Formula  Space group  Case  Method  Remark  Result  experiment
Sc2HfGa  -  (110) surface slab, approximately 9 Å thick, indexed in the unit cell of the ordered structure  LDA  -  work function Φ 3.89 eV  -
Ir3Si7  #229  -  mBEEF  -  calculated widest gap in the density of states around EF 0.470 eV; calculated highest occupied to lowest unoccupied eigenvalue gap 0.470 eV  -
Mo2Se3Te  #10  freestanding sheet, 3-layer slab  r2SCAN+D3(BJ)  -  cleaving energy 0.45 J/m2  -
B4PN3  #44  -  rev-vdW-DF2  -  electron band mass 0.46 m₀  -
SiC2N4  #224  -  MACE-MPA-0 (machine-learned potential)  -  volume 21.2 Å^3/atom  -
KBrF6  R-3m  (11-20) surface, 7.7 Å film  optPBE-vdW  -  calculated Eg 4.23 eV  -
La2Pt6Pd2P  #8  neutral platinum vacancy (6-fold site), supercell size: 33 atoms, reference: pure elements  r²SCAN  -  formation enthalpy 1.14 eV  -
L21 ScAg2In  -  neutral indium-on-silver antisite, supercell size: 64 atoms, reference: pure elements  PET-OMAD-S (machine-learned potential)  -  formation enthalpy 0.45 eV  -
Y4P3Se  #139  -  PBEsol  -  density of electronic states g(E) within roughly 0.4 eV on either side of the Fermi level 0.224 states/eV per atom  -
La4YSe5  #139  tellurium replacing selenium (next to 6 La), 1-in-25 replacement  mBEEF  -  density of electronic states g(E) within roughly 0.4 eV on either side of the Fermi level 0.604 states/eV per atom  -
Hf3ZrTiSe10  #8  freestanding sheet, 2-layer slab  HSE06+D3  -  average distance from each atom to its closest neighbor 2.625 Å; height difference Δz between the highest and lowest atoms 9.494 Å; mean interlayer spacing ⟨d⟩ 6.305 Å  -
NbVW2  #216  titanium replacing vanadium, 1-in-8 replacement  r2SCAN+SOC  -  density of electronic states g(E) within roughly 0.4 eV on either side of the Fermi level 0.895 states/eV per atom  -
Pd2TeSe6  P-31m  Ni substituting for Pd, 1 in 6  r²SCAN  -  a-axis lattice constant 6.597 Å; cell length c 5.200 Å; average of the 6 shortest interatomic distances from the doping site 2.468 Å; relative variation of the volume per atom -0.774 %  -
YSc2Cu(110) surface  #63  4.2-Å-thick slab  r2SCAN+rVV10  -  calculated Eg 0.00 eV  -
YMnCo4  F-43m  Fe substituting for Mn, 1 in 4  rev-vdW-DF2  -  density of electronic states g(E) within roughly 0.4 eV on either side of the Fermi level 1.157 states/eV per atom; spin polarization around the Fermi energy -63.46 %; total spin moment per cell 36.42 Bohr magnetons; largest local magnetic moment (spin contribution) 3.610 Bohr magnetons  -
rubidium tetrachlorochromate(II)  #139  (100) facet, 9.9-Å-thick slab  r²SCAN  -  average distance from each atom to its closest neighbor 2.676 Å; slab thickness between the outermost nuclei 7.878 Å; closest atom–atom distance 2.394 Å  -
CZTS  #121  arsenic replacing copper, 1-in-10 replacement  r²SCAN  -  energy of substitution 3.19 eV  -
Au8Cu7Mo  Fmmm  close pair  r²SCAN  -  density of electronic states g(E) within roughly 0.4 eV on either side of the Fermi level 0.368 states/eV per atom  -
La4Ti3O12  #148  -  HSE06  -  a-axis lattice constant 5.544 Å; cell length c 26.16 Å  a = 5.551, c = 26.178 Å (12R)
KN2O2SF5  P21/m  -  r2SCAN+D3(BJ)  -  calculated widest gap in the density of states around EF 4.162 eV; calculated highest occupied to lowest unoccupied eigenvalue gap 4.162 eV  -
pyrite-type magnesium peroxide  -  niobium replacing magnesium, 1-in-8 replacement  PBEsol  doubtful  calculated widest gap in the density of states around EF 1.462 eV  MgO2 (Pa-3): optical gap = 4.41 eV (nanostructure, UV-Vis absorption)
Zr2Ti2CrN5(110) surface  #139  8.7-Å-thick slab  PBEsol  -  calculated Eg 0.00 eV  -
RhCu5(110) surface  #123  5.5-Å-thick slab  r2SCAN+rVV10  doubtful  density of electronic states g(E) within roughly 0.2 eV on either side of the Fermi level 0.801 states/eV per atom  -
Ta3VFe4P4  #6  -  rSCAN  doubtful: it includes the strain energy of another functional's geometry  E_f -0.75 eV atom⁻¹  -
MgHgTe2  #31  -  LDA  doubtful: it includes the strain energy of another functional's geometry  E_f -0.46 eV atom⁻¹  -
PtPd8Sn2(001) surface  #71  5.9-Å-thick slab  r2SCAN+SOC  doubtful: it includes the strain energy of another functional's geometry  surface energy σ 1.45 J/m2  -
Mn2NiAl3(110) surface  #123  7.8-Å-thick slab  HSE06  -  work function Φ 4.45 eV  -
AuAsTe  -  (010) surface slab, approximately 8 Å thick, indexed in the unit cell of the ordered structure  LDA  -  density of electronic states g(E) within roughly 0.2 eV on either side of the Fermi level 0.346 states/eV per atom  -
Ge2Si3  I-4m2  As substituting for Si (site 2 of 3), 1 in 18  PET-OMAD-S (machine-learned potential)  -  energy of substitution 0.43 eV  -
Mg9Zr3Zn2Cu22  #8  small pair separation  PET-MAD-S 1.6 (machine-learned potential)  -  defect–defect interaction energy (negative if attractive) 0.195 eV  -
NbGa(001) surface  #141  4.9-Å-thick slab  LDA  -  work function Φ 4.03 eV  -
CsCl-type VTc(110) surface  -  4.2-Å-thick slab  HSE06  -  calculated Eg 0.00 eV  -